Calculated properties

When YLuH$_{2}$O$_{2}$S$_{2}$ (space group Pm) (+1.2% biaxial strain parallel to (001)) is calculated with DFT-r2SCAN, the longest center-to-vertex distance in the O coordination polyhedron is 0.973 Å and the out-of-plane strain normal to (001) is -0.951 %. When AuCu$_{2}$Sn$_{3}$ (space group P6$_{3}$/mmc) is calculated with MS1, the average DOS within approximately ±0.4 eV of the Fermi level is 0.321 states/eV per atom. We ran SevenNet-0 (machine-learned potential) on CdHg$_{3}$Zn$_{4}$Te$_{8}$ (space group P3m1) and found that its formation energy per atom is -0.36 eV/atom. We ran HSE06+D3 on C5FeO5 (space group C2/c) (-2% biaxial strain in the (001) plane) and found that its electron band mass is 3.59 m_e. We ran MACE-MPA-0 (machine-learned potential) on La4In2O (space group I4/mmm) and found that its lowest optical phonon frequency at Γ (imaginary shown as negative) is 39.92 cm⁻¹. We ran PET-OMAD-S (machine-learned potential) on AgAlSiTe$_{2}$Se$_{2}$ (space group C2) (C2 ordered phase, 100% dissimilar pairs) and found that its average volume per atom is 26.7 Å^3/atom. We ran DFT-PBEsol on Cs2ThI6 (space group Fm-3m) (remark: doubtful) and found that its electron band mass is 1.02 m_e. We ran DFT-r2SCAN on InGa$_{2}$B$_{2}$Bi$_{5}$ (space group R3m) and found that its average volume per atom is 28.7 Å^3/atom. We ran DFT-r2SCAN on La$_{2}$IrO$_{5}$ (space group I4/m) (ε$_{biax}$ = +1.6% in the (100) plane, all other strains zero) and found that its average DOS within approximately ±0.4 eV of the Fermi level is 0.625 states/eV per atom, its strain energy is 6.783 meV per atom and its mean in-plane normal stress in the tension-positive convention is 4.652 GPa. We ran DFT-PBEsol on SnGe4Se3Te2 (space group I4mm) (+1% biaxial strain in the (110) plane) (remark: doubtful: the gap is so narrow that the bands may be inverted) and found that its harmonic mean of the directional hole effective masses is 0.103 m_e. We ran DFT-r2SCAN on ordered Mg$_{0.25}$Zn$_{0.75}$Pt (space group I4/mmm) and found that its a-axis lattice constant is 4.066 Å, its cell length c is 14.00 Å, its ρ$_{calc}$ is 14.36 g/cc and its average nearest-neighbor distance is 2.668 Å. When tantalum ditelluride (TaTe$_{2}$) (space group Fmm2) is calculated with MS1, the average DOS within approximately ±0.2 eV of the Fermi level is 0.892 states/eV per atom and the Fermi velocity averaged over the Fermi surface is 2.715 10⁵ m/s. When Au4Ag4Ge (space group I4/mmm) is calculated with OFR2, the average DOS within approximately ±0.2 eV of the Fermi level is 0.293 states/eV per atom. When xenon difluoride (XeF$_{2}$) (space group I4/mmm) is calculated with r²SCAN+D3(BJ), the cell length c is 7.058 Å, the ρ$_{calc}$ is 4.488 g/cc, the average nearest-neighbor distance is 2.012 Å and the shortest interatomic distance involving Xe is 2.012 Å. Measurements on it find a = 4.219, c = 6.991 Å (single crystal, 100 K, single-crystal X-ray diffraction) and a density of 4.32 g/cm³ (body-centred tetragonal, 298 K). When NiPd2 (space group C2/m) (at 16 GPa) is calculated with DFT-PBEsol, the magnetic moment is 0.45 μB per atom. We ran SCAN on CaSb$_{2}$O$_{4}$ (space group I4/mmm) and found that its harmonic mean of the directional hole effective masses is 1.940 m_e.